## BaCaHf2O6 (Pm), +1.5% uniaxial strain along [010]
DFT-PBEsol results
lattice constant a: 4.145 Å
lattice constant b: 5.906 Å
lattice constant c: 5.792 Å
density: 7.383 g/cm³
mean distance to the nearest neighbour: 2.149 Å
shortest distance from Ba to its first shell of neighbours: 2.819 Å

## V₃Rh₂PtGa₃ (P6̄2m, No. 189)
DFT-PBE results
lattice constant a: 7.306 Å
lattice constant c: 2.789 Å

## ordered NiGe₀.₂₅Si₀.₇₅ (Pm, No. 6)
DFT-PBEsol results
lattice constant a: 5.193 Å
lattice constant b: 3.336 Å
lattice constant c: 5.609 Å
density: 6.692 g/cm³
mean distance to the nearest neighbour: 2.280 Å
β of the conventional cell: 90.08 °

## LiCuAg6O4 (C2), +2% biaxial strain in the (010) plane
DFT-PBE results
lattice constant a: 8.717 Å
lattice constant b: 9.480 Å
lattice constant c: 5.962 Å
density: 7.223 g/cm³
mean distance to the nearest neighbour: 2.114 Å
shortest distance from O to its first shell of neighbours: 2.054 Å

## Ca4Mg7Zn (Amm2)
DFT-PBEsol results
lattice constant a: 9.710 Å
lattice constant b: 6.157 Å
lattice constant c: 10.59 Å
density: 2.077 g/cm³
mean distance to the nearest neighbour: 3.134 Å
shortest distance from Zn to its first shell of neighbours: 2.916 Å

## LaRhGe₃ (I4mm, No. 107), under biaxial strain of -1% in the (001) plane
DFT-r2SCAN results
lattice constant a: 4.392 Å
lattice constant c: 10.16 Å
density: 7.785 g/cm³
mean distance to the nearest neighbour: 2.580 Å
shortest distance from Ge to its first shell of neighbours: 2.410 Å
longest distance from Ge to its first shell of neighbours: 2.726 Å
experiment: unstrained LaRhGe3 (body-centred tetragonal, non-centrosymmetric, I4mm): a = 4.419, c = 10.049 Å (300 K, powder XRD)

## nitratine (nitrate of soda) (R3̄c, No. 167), under biaxial strain of +0.75% in the (112̄0) plane
DFT-PBE results
lattice constant a: 5.186 Å
lattice constant c: 17.17 Å
density: 2.131 g/cm³
mean distance to the nearest neighbour: 1.503 Å
shortest distance from N to its first shell of neighbours: 1.268 Å
longest distance from N to its first shell of neighbours: 1.268 Å
experiment: unstrained NaNO3 (calcite type, R-3c): a = 5.07, c = 16.82 Å (298 K); unstrained NaNO3 (trigonal, R-3c): density 2.26 g/cm³ (single crystal)

## BaSrAl₇Ge (P4mm, No. 99), under biaxial strain of +2% in the (001) plane
DFT-PBE results
lattice constant a: 4.663 Å
lattice constant c: 10.85 Å
density: 3.422 g/cm³
mean distance to the nearest neighbour: 2.847 Å
shortest distance from Sr to its first shell of neighbours: 3.532 Å
longest distance from Sr to its first shell of neighbours: 3.544 Å

## BaGdAuAl₃ (Fddd, No. 70)
PBE+U results
lattice constant a: 9.392 Å
lattice constant b: 15.99 Å
lattice constant c: 16.21 Å

## CdPTe₃ (C2/m, No. 12), uniaxially strained by -2.25% along [100]
PBE+D3(BJ) results
lattice constant a: 6.824 Å
lattice constant b: 12.20 Å
lattice constant c: 7.412 Å
density: 5.912 g/cm³
mean distance to the nearest neighbour: 2.526 Å
shortest distance from Cd to its first shell of neighbours: 2.989 Å

## Sr2ZrTiO6 (Amm2), at 4 GPa
DFT-PBEsol results
lattice constant a: 7.892 Å
lattice constant b: 5.681 Å
lattice constant c: 5.724 Å
density: 5.310 g/cm³
mean distance to the nearest neighbour: 2.058 Å
shortest distance from Sr to its first shell of neighbours: 2.616 Å

## NbMo₃S₈ (P6̄m2, No. 187)
rev-vdW-DF2 results
lattice constant a: 3.206 Å
lattice constant c: 24.48 Å
density: 4.858 g/cm³
mean distance to the nearest neighbour: 2.426 Å